First-principles data

A15 Nb3Si (space group Pm-3n), -2.25% biaxial strain in the (001) plane by r2SCAN -> cell volume per atom 16.1 Å^3/atom; vs expt.: unstrained Nb3Si (Pm-3m): volume 18.79 Å³/atom (diffraction)
Ru4IrNiAl6 (space group P4mm) by PBEsol -> cell volume per atom 13.0 Å^3/atom
NbPd3Zn2 (space group P4/mmm) by PBEsol -> cell volume per atom 14.4 Å^3/atom
Ti2AlN MAX phase, +1.5% biaxial strain in the (11-20) plane by r2SCAN -> cell volume per atom 13.4 Å^3/atom
CaCoCuSi2 (space group I-4m2) by r2SCAN (remark: doubtful: a missing or small moment may come from starting with too little spin, or none) -> cell volume per atom 15.4 Å^3/atom
Cu2GeS3 (space group Cm) by r2SCAN -> cell volume per atom 18.5 Å^3/atom
Hf2NbIn (space group Cmcm) by HSE06 -> cell volume per atom 20.7 Å^3/atom
Yb2CN2O2 (space group P-3m1) by r2SCAN -> cell volume per atom 13.0 Å^3/atom
BaEu2Cu6Al3 (space group C2/m) by PET-OMat-S (machine-learned potential) -> cell volume per atom 21.0 Å^3/atom
C14H14Cl2N2OZn (space group P-1), at 3 GPa by r2SCAN+D3(BJ) -> cell volume per atom 9.0 Å^3/atom; vs expt.: C14H14Cl2N2OZn (P-1) at ambient pressure: volume 11.29 Å³/atom (293 K, diffraction)
Zr10CrW (space group P-1), -1.6% biaxial strain in the (001) plane by PBEsol -> cell volume per atom 20.3 Å^3/atom
ordered Ba2Sn0.75Ge0.25P2 (space group P1), -0.8% biaxial strain in the (001) plane by r2SCAN -> cell volume per atom 31.2 Å^3/atom
beta-KrF2, at 2 GPa by rVV10 -> cell volume per atom 18.1 Å^3/atom
SrCaCo4Al4N8 (space group P1) by PBEsol -> cell volume per atom 10.8 Å^3/atom
Ga2Al4N3As3 (space group Cm) by r2SCAN -> cell volume per atom 16.1 Å^3/atom
ordered Cd0.5Hg0.5S0.25Te0.75 (space group P3m1), +0.5% biaxial strain in the (0001) plane by Stillinger-Weber (force field) -> cell volume per atom 31.6 Å^3/atom
LaPt2SbAs (space group P4/nmm) by HSE06 -> cell volume per atom 21.1 Å^3/atom
Cu2CdSiS2Se2 (space group Fmm2) by MACE-MPA-0 (machine-learned potential) -> cell volume per atom 21.4 Å^3/atom
Sc3Cu2Ag3 (space group P-62m) by SevenNet-l3i5 (machine-learned potential) -> cell volume per atom 18.6 Å^3/atom
LuCu5 (space group F-43m) by PET-MAD-S 1.6 (machine-learned potential) -> cell volume per atom 13.7 Å^3/atom
PdLi6 (space group R-3m) by r2SCAN -> cell volume per atom 16.4 Å^3/atom
Ba2Au2Zn (space group C2/m) by r2SCAN -> cell volume per atom 30.5 Å^3/atom
CoSb2O6 (space group P-31m) by PET-OMat-S (machine-learned potential) -> cell volume per atom 12.1 Å^3/atom; vs expt.: CoSb2O6 (P42/mnm): volume 11.14 Å³/atom (diffraction)
C2H2Cl4 (space group P2_1/c) by r2SCAN+D3(BJ) -> cell volume per atom 17.3 Å^3/atom; vs expt.: volume 18.25 Å³/atom (150 K, diffraction)